Simulation summary

compound  symmetry  lab value  method  remark  result
Hg2ZnTe3 (mercury zinc telluride)  I-4m2  -  PET-MAD-S 1.6 (machine-learned potential)  -  elastic constant C44 22.53 GPa; polycrystalline Poisson's ratio ν (Hill average) 0.335; speed of sound (longitudinal, polycrystalline) 2.968 km s⁻¹; polycrystalline transverse sound velocity 1.478 km s⁻¹; Debye temperature derived from elastic moduli 153.9 K
RuCo4Cu9 intermetallic  P-6m2  -  MACE-MPA-0 (machine-learned potential)  -  elastic constant C44 46.95 GPa; polycrystalline Poisson's ratio ν (Hill average) 0.341
ScIrSn intermetallic  P-62m  -  PET-MAD-S 1.6 (machine-learned potential)  -  elastic constant C44 81.15 GPa; polycrystalline Poisson's ratio ν (Hill average) 0.300; speed of sound (longitudinal, polycrystalline) 4.396 km s⁻¹; polycrystalline transverse sound velocity 2.350 km s⁻¹; Debye temperature derived from elastic moduli 294.5 K
Ni2CuAl2 intermetallic  R3m  -  EAM (force field)  doubtful: it relaxed to a cell whose proportions differ from the given one's by over 8%  elastic constant C44 23.36 GPa; polycrystalline Poisson's ratio ν (Hill average) 0.327; speed of sound (longitudinal, polycrystalline) 4.158 km s⁻¹; polycrystalline transverse sound velocity 2.109 km s⁻¹; Debye temperature derived from elastic moduli 296.4 K
CdPbP2 (cadmium lead phosphide)  I-42d  -  PBEsol  -  elastic constant C44 35.08 GPa; max. Γ phonon freq. (computed cell) 308.8 1/cm; polycrystalline Poisson's ratio ν (Hill average) 0.308; speed of sound (longitudinal, polycrystalline) 3.916 km s⁻¹; polycrystalline transverse sound velocity 2.063 km s⁻¹; Debye temperature derived from elastic moduli 230.7 K
V5Mo4  I4/mmm  -  MACE-MPA-0 (machine-learned potential)  -  elastic constant C44 41.02 GPa; polycrystalline Poisson's ratio ν (Hill average) 0.377; speed of sound (longitudinal, polycrystalline) 6.413 km s⁻¹; polycrystalline transverse sound velocity 2.855 km s⁻¹; Debye temperature derived from elastic moduli 393.1 K
Ir8Ni intermetallic  I4/mmm  -  SevenNet-0 (machine-learned potential)  -  elastic constant C44 90.94 GPa; polycrystalline Poisson's ratio ν (Hill average) 0.401; speed of sound (longitudinal, polycrystalline) 4.429 km s⁻¹; polycrystalline transverse sound velocity 1.798 km s⁻¹; Debye temperature derived from elastic moduli 250.3 K
V5Cr4 intermetallic  I4/mmm  -  MACE-MPA-0 (machine-learned potential)  -  elastic constant C44 59.67 GPa; polycrystalline Poisson's ratio ν (Hill average) 0.348; speed of sound (longitudinal, polycrystalline) 7.231 km s⁻¹; polycrystalline transverse sound velocity 3.491 km s⁻¹; Debye temperature derived from elastic moduli 502.5 K
RbBr (rubidium bromide)  R3m  RbBr (B1, Fm-3m): transverse speed of sound 1.37 km/s (polycrystal); RbBr (Fm-3m): longitudinal speed of sound 2.591 km/s (isotropic speed), Debye temperature 131 K; RbBr (rock salt, Fm-3m): Poisson's ratio 0.298 (single crystal, 295 K, Hill average of single-crystal constants, ultrasonic pulse)  PBEsol  -  elastic constant C44 8.98 GPa; polycrystalline Poisson's ratio ν (Hill average) 0.298; speed of sound (longitudinal, polycrystalline) 2.542 km s⁻¹; polycrystalline transverse sound velocity 1.365 km s⁻¹; Debye temperature derived from elastic moduli 132.6 K
Mo4Cr5 intermetallic  I4/mmm  -  SevenNet-0 (machine-learned potential)  -  elastic constant C44 14.58 GPa; polycrystalline Poisson's ratio ν (Hill average) 0.448; speed of sound (longitudinal, polycrystalline) 5.585 km s⁻¹; polycrystalline transverse sound velocity 1.718 km s⁻¹; Debye temperature derived from elastic moduli 243.7 K
Nb2Mo6C3N5  P3m1  -  PET-OMat-S (machine-learned potential)  -  elastic constant C44 199.8 GPa; polycrystalline Poisson's ratio ν (Hill average) 0.250
Fe5Ga2Si  I4/mmm  -  SevenNet-0 (machine-learned potential)  -  elastic constant C44 94.15 GPa; polycrystalline Poisson's ratio ν (Hill average) 0.358